Calculated properties

According to HSE06, the (001) surface of V4SbSe8 (F-43m) (10.2 Å film) has a theoretical band gap of 0.00 eV.
According to HSE06, the (001) face of tetragonal potassium tetrahydroborate (13.0 Å thick film) has a theoretical band gap of 6.93 eV.
At the TASK level, the (001) face of scheelite-type scandium vanadate (13.2 Å thick film) shows a theoretical band gap of 3.24 eV. In experiments on bulk ScVO4 (I41/amd), the optical gap is 3.49 eV (77 K, lowest band of the luminescence excitation spectrum).
According to HSE06, the (11-20) face of MgSrZn (P-6m2, #187) (9.6 Å thick film) has a theoretical band gap of 0.00 eV.
At the HISS level, Ti4Fe (I4/m) shows a theoretical band gap of 0.00 eV.
At the r²SCAN+rVV10 level, the (100) face of NSnZr3 (Cmcm, #63) (3.4 Å thick film) shows a theoretical band gap of 0.00 eV.
According to PBEsol, the (311) surface of CuSn2 (Fm-3m) (9.6 Å film) has a theoretical band gap of 0.00 eV.
At the HSE06 level, the (100) face of Mn2O8Sn3 (C2/m, #12) (10.0 Å thick film) shows a theoretical band gap of 2.41 eV.
At the PBEsol level, the (11-20) face of ordered Hf0.5Zr0.5Sb0.5As0.5 (P-3m1, #164) (5.8 Å thick film) shows a theoretical band gap of 0.00 eV.
At the HSE12 level, the (11-20) face of ordered Hf0.5Ti0.5N (P6_3/mmc, #194) (4.6 Å thick film) shows a theoretical band gap of 0.00 eV.
According to PBEsol, AlBiO4 (Cmmm, #65) has a theoretical band gap of 0.00 eV.
At the r2SCAN level, the (101) face of AgRh2Y3 (P4/mmm, #123) (9.7 Å thick film) shows a theoretical band gap of 0.00 eV.
According to HSE06, the (110) face of Al2Co2Ni3 (C2/m, #12) (9.8 Å thick film) has a theoretical band gap of 0.00 eV.
At the HISS level, the (11-20) face of Cl6Cr2In (P-31m, #162) (12.4 Å thick film) shows a theoretical band gap of 1.93 eV.
According to HSE06, the (010) surface of V7Ru5 (Cmmm) (18.9 Å film) has a theoretical band gap of 0.00 eV.
At the HSE06 level, Cl4CsCu2Tl (I222, #23) shows a theoretical band gap of 4.30 eV.
According to HSE06, the (110) face of zinc metavanadate (ZnV2O6) (Amm2, #38) (5.6 Å thick film) has a theoretical band gap of 3.53 eV. In the lab, bulk ZnV2O6 (C2/m) shows a band gap of 2.09 eV (powder, diffuse reflectance).
According to HISS, the (100) face of Al5NbTi2 (I4/mmm, #139) (7.8 Å thick film) has a theoretical band gap of 0.00 eV.
At the HSE06 level, a (11-20)-oriented slab of AuInSc (around 9 angstroms thick, outermost indium swapped out for aluminum) shows a theoretical band gap of 0.00 eV.
According to HSE12s, the (010) face of MgNiSi (Pnma, #62) (5.9 Å thick film) has a theoretical band gap of 0.00 eV.
According to HSE06, Al3Ga2La3O14Sn (P321, #150) has a theoretical band gap of 5.54 eV.
At the HSE06 level, the (100) face of O4Sr5 (I4/m, #87) (8.2 Å thick film) (remark: doubtful: so small a gap may close between the k-points) shows a theoretical band gap of 0.05 eV.
According to HSEsol+SOC, Bi3C2SbY8 (Amm2, #38) has a theoretical band gap of 0.00 eV.
According to HSE06, ordered Mg0.25Hg0.75Se0.25Te0.75 (Pmm2, #25) has a theoretical band gap of 0.57 eV.
According to HSE06, the (11-20) face of IrMgO6Sr (P312, #149) (5.2 Å thick film) has a theoretical band gap of 0.00 eV.
According to DSH, ordered Mg0.5Zn0.5CN2 (P2/m, #10) has a theoretical band gap of 4.81 eV.
At the HSE06 level, the (110) face of AgInY4 (P4/mmm, #123) (10.0 Å thick film) shows a theoretical band gap of 0.00 eV.
According to r2SCAN, the (010) face of Ag2CdSSe3Si (Cm, #8) (8.2 Å thick film) has a theoretical band gap of 1.63 eV.
At the EV93 level, the (001) face of HfN4Ti4 (I4/m, #87) (4.2 Å thick film) shows a theoretical band gap of 0.00 eV.
At the r2SCAN level, Ca3SrZn (Cm, #8) shows a theoretical band gap of 0.00 eV.
At the HISS level, the (110) face of chalcopyrite BCuSe2 (5.6 Å thick film) shows a theoretical band gap of 2.29 eV.
According to LDA, Cl2SiSr3 (Immm, #71) has a theoretical band gap of 0.00 eV.